Calculated properties

## orthorhombic copper metagermanate
r2SCAN+rVV10 results
modulus of elasticity in shear: 33.6 GPa
Young's modulus: 85.8 GPa
Poisson's ratio (μ): 0.27
mass density: 5.23 g/cm³
incompressibility K: 48.2 GPa
A^U: 4.9
measured: density 5.1 g/cm³ (300 K), bulk modulus 40 GPa (energy-dispersive synchrotron X-ray diffraction)

## CuGa3Ti5 in #193
r2SCAN meta-GGA results
modulus of elasticity in shear: 77.3 GPa
Young's modulus: 192 GPa
Poisson's ratio (μ): 0.24
mass density: 6.07 g/cm³
incompressibility K: 124 GPa
A^U: 0.21

## CuMgPd2 in #139
r2SCAN meta-GGA results
modulus of elasticity in shear: 49.5 GPa
Young's modulus: 133 GPa
Poisson's ratio (μ): 0.34
mass density: 8.80 g/cm³
incompressibility K: 136 GPa
A^U: 2.3

## marcasite-type cobalt diantimonide
r2SCAN meta-GGA results
modulus of elasticity in shear: 70.3 GPa
Young's modulus: 173 GPa
Poisson's ratio (μ): 0.23
mass density: 8.32 g/cm³
incompressibility K: 105 GPa
A^U: 1.1
measured: CoSb2 (P21/c): density 8.34 g/cm³ (300 K)

## As3La6P2Sb in #12
r2SCAN+rVV10 results
modulus of elasticity in shear: 43.1 GPa
Young's modulus: 107 GPa
Poisson's ratio (μ): 0.25
mass density: 5.78 g/cm³
incompressibility K: 70.2 GPa
A^U: 0.84

## AlMnZn2 in #123
r2SCAN meta-GGA results
modulus of elasticity in shear: 66.3 GPa
Young's modulus: 164 GPa
Poisson's ratio (μ): 0.24
mass density: 6.38 g/cm³
incompressibility K: 104 GPa
A^U: 0.40

## Ba4MgN6Si2 in #70
r2SCAN meta-GGA results
modulus of elasticity in shear: 31.2 GPa
Young's modulus: 83.0 GPa
Poisson's ratio (μ): 0.33
mass density: 5.18 g/cm³
incompressibility K: 79.7 GPa
A^U: 2.1

## GaSiSrZn2 in #107
r2SCAN meta-GGA results
modulus of elasticity in shear: 52.1 GPa
Young's modulus: 124 GPa
Poisson's ratio (μ): 0.19
mass density: 5.40 g/cm³
incompressibility K: 66.8 GPa
A^U: 0.11

## As2LaZr in #166
r2SCAN meta-GGA results
modulus of elasticity in shear: 56.2 GPa
Young's modulus: 141 GPa
Poisson's ratio (μ): 0.25
mass density: 6.48 g/cm³
incompressibility K: 94.7 GPa
A^U: 1.2

## ScCrPt4Ga2 in P4/mmm
r2SCAN meta-GGA results
modulus of elasticity in shear: 64.9 GPa
Young's modulus: 174 GPa
Poisson's ratio (μ): 0.34
mass density: 13.9 g/cm³
incompressibility K: 186 GPa
A^U: 1.2

## Sr2MgZn3In4 in P-4m2
r2SCAN meta-GGA results
modulus of elasticity in shear: 23.2 GPa
Young's modulus: 59.8 GPa
Poisson's ratio (μ): 0.29
mass density: 5.76 g/cm³
incompressibility K: 47.1 GPa
A^U: 0.71

## InLa3Sn4 in #42
r2SCAN meta-GGA results
modulus of elasticity in shear: 37.2 GPa
Young's modulus: 91.4 GPa
Poisson's ratio (μ): 0.23
mass density: 7.04 g/cm³
incompressibility K: 56.2 GPa
A^U: 0.13

## AuGaIn in #129
r2SCAN meta-GGA results
modulus of elasticity in shear: 22.5 GPa
Young's modulus: 61.5 GPa
Poisson's ratio (μ): 0.37
mass density: 9.92 g/cm³
incompressibility K: 76.6 GPa
A^U: 0.23

## olivine-type lithium tetrabromozincate
r2SCAN meta-GGA results
modulus of elasticity in shear: 11.0 GPa
Young's modulus: 28.1 GPa
Poisson's ratio (μ): 0.28
mass density: 3.82 g/cm³
incompressibility K: 20.6 GPa
A^U: 0.40

## AlCTa2 MAX phase in #194
r2SCAN meta-GGA results
modulus of elasticity in shear: 129 GPa
Young's modulus: 321 GPa
Poisson's ratio (μ): 0.24
mass density: 11.7 g/cm³
incompressibility K: 208 GPa
A^U: 0.17
measured: shear modulus 121 GPa (polycrystal, experiment), Young's modulus 292 GPa (211 MAX phase), Poisson's ratio 0.2 (211 MAX phase), density 11.82 g/cm³ (theoretical density from lattice parameters), bulk modulus 251 GPa (by compression in a diamond-anvil cell)

## IrSi3Tb in #107
r2SCAN meta-GGA results
modulus of elasticity in shear: 66.4 GPa
Young's modulus: 172 GPa
Poisson's ratio (μ): 0.29
mass density: 8.48 g/cm³
incompressibility K: 139 GPa
A^U: 0.06

## theta-tantalum(III) nitride
r2SCAN meta-GGA results
modulus of elasticity in shear: 258 GPa
Young's modulus: 625 GPa
Poisson's ratio (μ): 0.21
mass density: 15 g/cm³
incompressibility K: 361 GPa
A^U: 0.10
measured: bulk modulus 369 GPa (powder, synchrotron XRD in a diamond anvil cell to 41 GPa); TaN (hcp): Young's modulus 575.6 GPa; TaN (phase not stated): density 13800 kg/m³

## monoclinic FeNbO4 in P2/c
r2SCAN+U results
modulus of elasticity in shear: 79.2 GPa
Young's modulus: 210 GPa
Poisson's ratio (μ): 0.33
mass density: 5.38 g/cm³
incompressibility K: 200 GPa
A^U: 0.31

## Au5Cr in #12
r2SCAN meta-GGA results
modulus of elasticity in shear: 30.7 GPa
Young's modulus: 86.0 GPa
Poisson's ratio (μ): 0.40
mass density: 16.7 g/cm³
incompressibility K: 144 GPa
A^U: 0.92

## AgO5SbSi in #52
r2SCAN meta-GGA results
modulus of elasticity in shear: 51.9 GPa
Young's modulus: 132 GPa
Poisson's ratio (μ): 0.27
mass density: 5.21 g/cm³
incompressibility K: 97.1 GPa
A^U: 0.70

## AuC2GaNb4 in #187
r2SCAN meta-GGA results
modulus of elasticity in shear: 100 GPa
Young's modulus: 258 GPa
Poisson's ratio (μ): 0.28
mass density: 9.34 g/cm³
incompressibility K: 199 GPa
A^U: 0.07

## KBe4(BO3)3 in P2/c
r2SCAN meta-GGA results
modulus of elasticity in shear: 67.3 GPa
Young's modulus: 169 GPa
Poisson's ratio (μ): 0.26
mass density: 2.69 g/cm³
incompressibility K: 107 GPa
A^U: 1.3

## Br2ORu in #71
r2SCAN+rVV10 results
modulus of elasticity in shear: 32.8 GPa
Young's modulus: 81.0 GPa
Poisson's ratio (μ): 0.23
mass density: 5.57 g/cm³
incompressibility K: 29.5 GPa
A^U: 8.2

## Pt4Zn3In in I4/mmm
r2SCAN meta-GGA results
modulus of elasticity in shear: 67.6 GPa
Young's modulus: 181 GPa
Poisson's ratio (μ): 0.34
mass density: 15.1 g/cm³
incompressibility K: 189 GPa
A^U: 0.34